DFT results

r2SCAN run on Hg2Mg5S4Se3 [#160] finished: V/N = 25 Å³/atom
HSE06 run on ordered Hf0.5Zr0.5Ag4 [#12] finished: V/N = 18 Å³/atom
PET-OMat-S (machine-learned potential) run on ordered Sr0.5Ca0.5AuAl [#164] finished: V/N = 24 Å³/atom
PBEsol run on CoAg2CuIn2 [#156] finished: V/N = 16 Å³/atom
WC run on ScMnC2 [#129] finished: V/N = 10 Å³/atom
HSE06 run on CoB [#141], (001) plane strained biaxially by -1% finished: V/N = 7 Å³/atom [experiment: unstrained CoB (Pnma): volume 7.86 Å³/atom (diffraction)]
PBEsol run on Ta2O5 [#12], (010) plane strained biaxially by -2.25% finished: V/N = 17 Å³/atom [experiment: unstrained Ta2O5 (Pmmm): volume 12.73 Å³/atom (diffraction)]
BEEF-vdW run on Hf3Te2Se [#12] finished: V/N = 25 Å³/atom